| Crystal | Space group | System | Functional | Result | lab value |
|---|---|---|---|---|---|
| Ba$_{2}$BiTaO$_{6}$ | Pmm2 | biaxial ε$_{∥}$ = +3%, (100) plane | DFT-PBE | lowest optical phonon at the zone centre (negative if imaginary) -71.53 cm⁻¹; mean electronic relative permittivity 4.462; long-wavelength refractive index (mean over directions) 2.112 | - |
| ordered Si$_{0.5}$Ge$_{0.5}$ | Pmna | under biaxial strain of -3% in the (001) plane, other dimensions fixed | DFT (r2SCAN) | lowest optical phonon at the zone centre (negative if imaginary) 76.87 cm⁻¹ | - |
| Sc$_{2}$InAlN$_{4}$ | P2/m | - | MACE-MPA-0+D3(BJ) (machine-learned potential) | lowest optical phonon at the zone centre (negative if imaginary) 140.9 cm⁻¹ | - |
| HfTaTi$_{2}$Si$_{4}$ | Pmmm | - | PET-MAD-S 1.6 (machine-learned potential) | lowest optical phonon at the zone centre (negative if imaginary) -90.28 cm⁻¹ | - |
| RbNaH$_{2}$O$_{2}$ | Pm | biaxial ε$_{∥}$ = +2%, (001) plane | SevenNet-0 (machine-learned potential) | lowest optical phonon at the zone centre (negative if imaginary) 60.30 cm⁻¹ | - |
| Ba2SiN2Cl2 | C2/m | - | SevenNet-0 (machine-learned potential) | lowest optical phonon at the zone centre (negative if imaginary) 51.16 cm⁻¹ | - |
| B3 ZnO | - | uniaxially strained by +3% along [111] | MS2 | lowest optical phonon at the zone centre (negative if imaginary) 374.9 cm⁻¹ | - |
| hcp Hf | P6$_{3}$/mmc | under biaxial strain of +1.5% in the (10$\bar{1}$0) plane, other dimensions fixed | DFT (r2SCAN) | lowest optical phonon at the zone centre (negative if imaginary) 76.57 cm⁻¹ | - |
| NbMoRu$_{2}$ | P4/mmm | under biaxial strain of +1.5% in the (100) plane, other dimensions fixed | DFT-PBEsol | lowest optical phonon at the zone centre (negative if imaginary) 108.0 cm⁻¹ | - |
| half-Heusler TaFeSb | - | - | DFT-PBEsol | lowest optical phonon at the zone centre (negative if imaginary) 184.1 cm⁻¹; mean electronic relative permittivity 20.99; long-wavelength refractive index (mean over directions) 4.582; birefringence (extraordinary less ordinary index) 0.000 | - |
| Zr$_{5}$C$_{2}$N$_{3}$ | R$\bar{3}$m | - | PET-OMAD-S (machine-learned potential) | lowest optical phonon at the zone centre (negative if imaginary) 104.6 cm⁻¹ | - |
| ordered Ge$_{0.25}$Si$_{0.75}$ | P2$_{1}$/m | - | GFN1-xTB (tight binding) | lowest optical phonon at the zone centre (negative if imaginary) 56.83 cm⁻¹ | - |
| C15 HfMo$_{2}$ | - | - | SevenNet-l3i5 (machine-learned potential) | lowest optical phonon at the zone centre (negative if imaginary) 103.0 cm⁻¹ | - |
| A-La$_{2}$O$_{3}$ | - | - | DFT-PBE | lowest optical phonon at the zone centre (negative if imaginary) 97.69 cm⁻¹; mean electronic relative permittivity 4.752 | electronic permittivity = 4 (refractive index squared) |
| ScCdInO$_{4}$ | R3m | - | DFT-PBEsol | lowest optical phonon at the zone centre (negative if imaginary) 56.29 cm⁻¹ | - |
| LiAgAu$_{2}$I$_{8}$ | P$\bar{1}$ | - | SevenNet-0+D3(BJ) (machine-learned potential) | lowest optical phonon at the zone centre (negative if imaginary) -62.61 cm⁻¹ | - |
| Li$_{3}$Ge | Fm$\bar{3}$m | - | DFT-PBEsol | lowest optical phonon at the zone centre (negative if imaginary) 226.8 cm⁻¹ | - |
| cassiterite (SnO$_{2}$) | - | uniaxial strain ∥ [001]: +3%, transverse dimensions constant | DFT-PBEsol | lowest optical phonon at the zone centre (negative if imaginary) 123.4 cm⁻¹ | - |
| polar orthorhombic ZrO$_{2}$ | - | biaxial ε$_{∥}$ = +2%, (100) plane | DFT-PBE | lowest optical phonon at the zone centre (negative if imaginary) 110.6 cm⁻¹; mean electronic relative permittivity 5.494; long-wavelength refractive index (mean over directions) 2.344 | unstrained ZrO2 (phase not stated): electronic permittivity = 4.8 (from refractive index squared), refractive index = 2.13 |
| Ir$_{2}$Pd | I4/mmm | uniaxially strained by -4.5% along [001] | PET-MAD-S 1.6 (machine-learned potential) | lowest optical phonon at the zone centre (negative if imaginary) 130.4 cm⁻¹ | - |
| HgMgSeTe | R3m | - | DFT-PBE | lowest optical phonon at the zone centre (negative if imaginary) 32.35 cm⁻¹ | - |
| orthorhombic Zn3SSeTe | Imm2 | - | PET-OMat-S (machine-learned potential) | lowest optical phonon at the zone centre (negative if imaginary) 54.02 cm⁻¹ | - |
| Sr$_{2}$TiRuS$_{6}$ | I4/m | - | MACE-MPA-0 (machine-learned potential) | lowest optical phonon at the zone centre (negative if imaginary) -161.6 cm⁻¹ | - |
| vacancy-ordered double perovskite Rb$_{2}$TeCl$_{6}$ | Fm$\bar{3}$m | biaxial ε$_{∥}$ = -1.2%, (001) plane | DFT-PBE | lowest optical phonon at the zone centre (negative if imaginary) -27.59 cm⁻¹; mean electronic relative permittivity 3.134; long-wavelength refractive index (mean over directions) 1.770; birefringence (extraordinary less ordinary index) -0.001 | unstrained Rb2TeCl6 (Fm-3m): refractive index = 1.867 (powder, at 589 nm, grain immersion in white light) |
| Pd2AuHg | Fm-3m | - | SevenNet-l3i5 (machine-learned potential) | lowest optical phonon at the zone centre (negative if imaginary) 92.27 cm⁻¹ | - |
| WO$_{3}$ | Pm$\bar{3}$m | uniaxially strained by -3% along [110] | DFT-PBE | lowest optical phonon at the zone centre (negative if imaginary) -316.0 cm⁻¹ | - |
| Na$_{6}$LiCuS$_{4}$ | C2/m | - | PET-MAD-S 1.6 (machine-learned potential) | lowest optical phonon at the zone centre (negative if imaginary) 30.35 cm⁻¹ | - |
| Sr2AuP | Cmcm | - | PET-MAD-S 1.6 (machine-learned potential) | lowest optical phonon at the zone centre (negative if imaginary) -28.13 cm⁻¹ | - |
| AgPbAs | P4$_{2}$/mmc | under 6 GPa | SevenNet-l3i5 (machine-learned potential) | lowest optical phonon at the zone centre (negative if imaginary) -54.40 cm⁻¹ | - |
| L10 NiPt | - | - | DFT-PBE | lowest optical phonon at the zone centre (negative if imaginary) 171.2 cm⁻¹ | - |
| SnF$_{2}$ | P4$_{1}$2$_{1}$2 | uniaxially strained by +1.6% along [100] | PET-OMat-S (machine-learned potential) | lowest optical phonon at the zone centre (negative if imaginary) 35.76 cm⁻¹ | - |
| Na3As-type Rb3As | P63/mmc | -1% biaxial strain in the (0001) plane | DFT-PBE | lowest optical phonon at the zone centre (negative if imaginary) 35.83 cm⁻¹ | - |